| Crystal | Space group | Case | Functional | Remark | Result | experiment |
|---|---|---|---|---|---|---|
| KLuTe2 | R-3m, #166 | - | PBEsol | - | V/N 33.2 Å³/atom | - |
| Co5GaC2 | Immm, #71 | ε_biax = +0.5% in the (001) plane | r2SCAN | doubtful: it relaxed to a cell whose proportions differ from the given one's by over 8% | V/N 9.6 Å³/atom | - |
| Mn4C2PSe | P-6m2, #187 | - | MACE-MPA-0 (machine-learned potential) | without LO-TO splitting | ω_max(Γ) 427 cm-1 | - |
| BaAg2IrF8 | P2/m, #10 | ε_biax = +4.5% in the (100) plane | r2SCAN | - | V/N 16.2 Å³/atom | - |
| NaAgS | Cmme | - | TASK | doubtful | orientationally averaged effective hole mass (harmonic average) 0.932 m_e | - |
| Sb | Im-3m, #229 | at 1 gigapascals | HSEsol | - | V/N 25.1 Å³/atom | Sb (R-3m) at ambient pressure: volume = 30.20 Å³/atom (diffraction) |
| FeRh4Zn2Sn | P4/mmm, #123 | - | v2-sregTM | - | electronic DOS in a window of about ±0.2 eV centered on the Fermi energy 0.208 states/eV per atom; spin polarization P close to the Fermi level -12.77 %; highest spin moment of any atom 3.248 Bohr magnetons | - |
| Cu2SnSe2Te | Imm2, #44 | - | PBEsol | - | E_form -0.19 eV per atom | - |
| Y4SnPTe2 | Imma, #74 | C2/m chemical order, 62% hetero-pairs | PBEsol | - | V/N 26.9 Å³/atom | - |
| Cu2HgSiSe4 | I-42m, #121 | - | r2SCAN0 | - | calculated energy band gap 1.90 eV | - |
| CdHg3Zn3Te7 | R3m, #160 | - | SG4 | - | V/N 31.6 Å³/atom | - |
| La2CrCu3P4 | P-4m2, #115 | using the La2CrIr3P4 cell parameters | optB88-vdW | - | spin polarization P close to the Fermi level -10.34 %; highest spin moment of any atom 3.405 Bohr magnetons | - |
| SrMg2NiF8 | P2/m, #10 | spiral order, spins rotating in 120° steps | LDA | - | highest spin moment of any atom 1.642 Bohr magnetons; total energy relative to the ferromagnetically initialised calculation -1.189 meV per Ni atom | - |
| wurtzite MnTe | - | (10-10) in-plane biaxial strain of +2%, no out-of-plane cell relaxation | PBEsol | not the ground state | average nearest-neighbor distance 2.740 Å; distance from tellurium to the closest atom in its first coordination shell 2.740 Å; distance from tellurium to the furthest atom in its first coordination sphere 2.754 Å | - |
| C6H12O2 | P-1, #2 | - | DD-RSH-CAM | - | calculated smallest valence-to-conduction band gap at the same k-point 10.79 eV | - |
| ZrCrSb | Pnma, #62 | +1.6% strain along the [010] axis, no transverse cell relaxation | PBEsol | - | magnetic moment per atom 0.00 μ_B/atom | - |
| BaAl2HfO6 | P4/mmm | - | MACE-MPA-0 (machine-learned potential) | - | G_Hill 89.82 GPa; aggregate Young's modulus Y (VRH) 231.0 GPa; elastic tensor component C11 274.1 GPa; elastic tensor component C12 174.1 GPa; elastic tensor component C13 106.6 GPa; elastic tensor component C33 298.3 GPa | - |
| V2MoAl | P42/mmc | - | LDA | - | V/N 13.6 Å³/atom | - |
| Fe7Ga | I4/mmm, #139 | - | PBEsol | doubtful | elastic tensor component C12 10.14 GPa | - |
| K2TlPO4 | Imm2 | +1.5% biaxial strain in the (001) plane | MACE-MPA-0 (machine-learned potential) | - | ΔE vs. the undeformed cell 1.673 meV atom⁻¹; avg. in-plane stress (+ = tension) 0.946 GPa | - |
| Co2C | Pnnm, #58 | uniaxially strained by +0.8% along [001] | PBEsol | - | electronic DOS in a window of about ±0.2 eV centered on the Fermi energy 0.935 states/eV per atom; ΔE vs. the undeformed cell 0.483 meV atom⁻¹; tension-positive uniaxial stress 2.546 GPa | - |
| Nb8Ti | I4/mmm, #139 | ε_biax = -3.6% in the (100) plane | r2SCAN | - | V/N 17.3 Å³/atom | - |
| CF5NS2 | P-1 | - | CAM-B3LYP | - | calculated energy band gap 7.77 eV | - |
| RbScS2 | P6_3/mmc, #194 | - | PBEsol | - | V/N 23.4 Å³/atom | RbScS2 (R-3m): volume = 23.98 Å³/atom (293 K, diffraction) |